Computed values

Task: estimate the PET-OMat-S (machine-learned potential) result for La2MgIn9 (P-3m1) (-1.5% biaxial strain in the (0001) plane).
Answer: energy relative to the unstrained cell 3.046 meV/atom and mean in-plane stress, positive in tension -1.326 GPa

Task: estimate the PET-MAD-S 1.6+D3(BJ) (machine-learned potential) result for Hf3Si3N8 (R3) (+2.25% uniaxial strain along [0001], other dimensions held).
Answer: energy relative to the unstrained cell 6.986 meV/atom and uniaxial stress, positive in tension 8.531 GPa

Q: What does PW91 give for wurtzite cadmium selenide (+1.6% biaxial strain in the (0001) plane)?
A: The volume is 29.7 Å³/atom.
In experiments on unstrained CdSe (P63mc), the volume is 28.05 Å³/atom (diffraction).

Q: What does SevenNet-0 (machine-learned potential) give for a sheet of ZnSiS3 (remark: doubtful: it includes the strain energy of another functional's geometry)?
A: The formation energy is -0.44 eV/atom.

Q: What does DFT-PBEsol give for Nb2C (P-3m1) (+1.5% uniaxial strain along [11-20])?
A: The density of states within about 0.2 eV of the Fermi level is 0.443 states/eV per atom.

Task: estimate the DFT (r2SCAN) result for NiRu5Ge3Si3 (Imm2) (+2.4% uniaxial strain along [010]).
Answer: lattice constant a 4.136 Å, lattice constant b 12.87 Å, lattice constant c 5.856 Å, density 9.232 g/cm³, mean distance to the nearest neighbour 2.523 Å and shortest distance from Si to its first shell of neighbours 2.515 Å

Task: estimate the DFT-PBE result for Co6HfZr2Si6 (C2/m) (+1% biaxial strain in the (100) plane).
Answer: lattice constant a 10.29 Å, lattice constant b 3.775 Å, lattice constant c 11.32 Å, density 7.167 g/cm³, mean distance to the nearest neighbour 2.378 Å and shortest distance from Co to its first shell of neighbours 2.241 Å

Task: estimate the PBE+D4 result for ZnSiN2 (P-6m2) (at 12 GPa).
Answer: density of states within about 0.2 eV of the Fermi level 0.252 states/eV per atom and mean Fermi velocity 5.431 10⁵ m/s